| compound | symmetry | case | method | remark | result | experiment |
|---|---|---|---|---|---|---|
| HgZnTe2 | R3m | - | mBJ | - | theoretical direct band gap 0.743 eV | - |
| O9SnSr3Ti2 | P4/mmm, #123 | - | PBEsol | - | theoretical energy band gap 1.85 eV | - |
| I6LiNa2Sb | P4/m, #83 | - | SevenNet-l3i5+D3(BJ) (machine-learned potential) | - | wavenumber of the lowest-lying optical phonon at the Brillouin zone centre (negative if imaginary) -64.64 cm-1 | - |
| Mo3ReS8 | Pmm2, #25 | +1% uniaxial strain along [001] | PBE+D3(BJ) | - | unit cell dimension a 3.128 Å; cell parameter along the b axis 12.03 Å; cell parameter along the c axis 5.507 Å; density ρ 5.854 g/cm³; mean nearest-neighbour distance 2.393 Å; smallest first-neighbour distance of molybdenum 2.397 Å | - |
| Ag2CuIn3Sn2 | Pm | +0.75% shear strain between [010] and [100] | PBE | - | mean nearest-neighbour distance 2.760 Å; smallest first-neighbour distance of silver 2.815 Å; first-shell Ag bond distance (max.) 3.284 Å | - |
| CuSScSe | Pmm2, #25 | - | PBEsol | - | hole effective mass mh* harmonically averaged over directions 1.037 m₀ | - |
| C5Si3Ta3 | Cm, #8 | - | PBEsol | - | average volume per atom 10.5 A^3/atom | - |
| LiMgPtSn | F-43m, #216 | - | vdW-DF-cx | without LO-TO splitting | highest optical phonon frequency at Γ 349 cm-1 | - |
| Al5CuNi2Ru2 | P2/m, #10 | -1.2% uniaxial strain along [001] | PET-OMat-S (machine-learned potential) | - | average volume per atom 12.8 A^3/atom | - |
| CHfN3Zr3 | P3m1, #156 | - | SevenNet-0 (machine-learned potential) | - | average volume per atom 12.4 A^3/atom | - |
| Pb2CdSSe2 | Immm | - | PBEsol | - | density ρ 7.742 g/cm³; mean nearest-neighbour distance 2.823 Å; unit cell dimension a 4.113 Å; cell parameter along the b axis 6.028 Å; cell parameter along the c axis 12.40 Å; average Cd-site bond length (6 nearest neighbors) 2.860 Å | - |
| AuCuNb2Sc2 | Cm, #8 | -1.5% biaxial strain in the (001) plane | PBEsol | - | average volume per atom 17.5 A^3/atom | - |
| ordered YSc0.5In0.5N2 | I-4m2, #119 | - | PET-MAD-S 1.6 (machine-learned potential) | - | C44 114.0 GPa; VRH Poisson's ratio 0.235; longitudinal sound speed in the polycrystalline material 7.295 km s⁻¹; transverse sound velocity vt of the polycrystalline aggregate 4.296 km s⁻¹; elastic Debye temperature θD 596.8 K | - |
| MgO | F-43m, #216 | on the lattice of ZnO | B3LYP | - | theoretical direct band gap 5.704 eV | unstrained MgO (NaCl type, Fm-3m): band gap 8.0 eV |
| Li8PbO6 | R-3 | at 2.5 GPa | LAK | - | electron effective mass m* 0.78 m₀ | - |
| BaFeO3 | Pm-3m | +0.75% shear strain between [001] and [110] | r2SCAN | - | average DOS within approximately ±0.2 eV of the Fermi level 0.119 states/eV per atom; degree of spin polarisation around EF 81.11 %; largest atomic spin magnetic moment 3.288 Bohr magnetons; energy relative to the unstrained structure 0.262 meV/atom; stress in shear 0.927 GPa | - |
| ordered In0.5Ga0.5N | P3m1, #156 | - | HSE06 | - | theoretical direct band gap 1.561 eV | In0.5Ga0.5N (alloy, wurtzite, P63mc): band gap 1.75 eV (film, 295 K, optical absorption) |
| BaSr2O3 | P-3m1 | -1% uniaxial strain along [0001] | SevenNet-l3i5 (machine-learned potential) | without LO-TO splitting | highest optical phonon frequency at Γ 398 cm-1 | - |
| BiCs2I6Li | P4/mmm, #123 | - | PET-OMat-S (machine-learned potential) | - | modulus of rigidity (Hill average) 4.54 GPa; aggregate Young's modulus Y (VRH) 11.94 GPa; C11 34.16 GPa; C12 5.93 GPa; C13 5.30 GPa; C33 10.41 GPa | - |
| BaO6SnSrZr | F-43m, #216 | +2% biaxial strain in the (001) plane, other dimensions held | LDA | - | theoretical direct band gap 4.167 eV | - |
| zinc blende CTa | - | - | SCAN | - | average volume per atom 13.8 A^3/atom | CTa (Fm-3m): volume 11.04 Å³/atom (diffraction) |
| rutile-type O2Si | - | - | LDA | - | energy relative to anatase -99.32 meV/atom | - |
| HoNiO3 | Pnma, #62 | - | PBE+U | - | average volume per atom 10.9 A^3/atom | volume 10.60 Å³/atom (diffraction) |
| ordered Mg0.5Cd0.5Ag | Fm-3m, #225 | - | PET-OMAD-S (machine-learned potential) | - | average volume per atom 17.8 A^3/atom | volume 18.29 Å³/atom (diffraction) |
| orthorhombic Se2Si | - | - | PBE | - | theoretical energy band gap 1.70 eV | Se2Si (phase not stated): band gap 2.4 eV |
| LaNi2Zn | P6_3/mmc, #194 | - | PBEsol | - | unit cell dimension a 5.194 Å; cell parameter along the c axis 16.16 Å; density ρ 8.487 g/cm³; mean nearest-neighbour distance 2.602 Å | - |
| SrTiO3 | P63/mmc | +2% uniaxial strain along [1-100] | PBEsol | - | electron effective mass m* 0.66 m₀ | SrTiO3 (Pm-3m): electron mass 1.5 mₑ (a cyclotron mass, at a low temperature, by quantum oscillations, on electron-doped single crystals) |
| YSb3Te6 | R3m | - | r2SCAN+rVV10 | - | theoretical energy band gap 0.35 eV | - |
| InAlSb2 | I-42d | +1% biaxial strain in the (001) plane | PBE+D4 | - | wavenumber of the lowest-lying optical phonon at the Brillouin zone centre (negative if imaginary) 40.72 cm-1 | - |
| ordered Cd0.5Zn0.5Se0.5Te0.5 | P3m1, #156 | -4.5% uniaxial strain along [1-100] | HSE06+D3(BJ) | - | theoretical energy band gap 1.39 eV | - |
| AgGaSn | I4mm, #107 | - | MACE-MPA-0 (machine-learned potential) | without LO-TO splitting | highest optical phonon frequency at Γ 103 cm-1 | - |
| ordered Cd0.5Zn0.5WO4 | P2, #3 | - | PET-OMAD-S (machine-learned potential) | - | wavenumber of the lowest-lying optical phonon at the Brillouin zone centre (negative if imaginary) 70.78 cm-1 | - |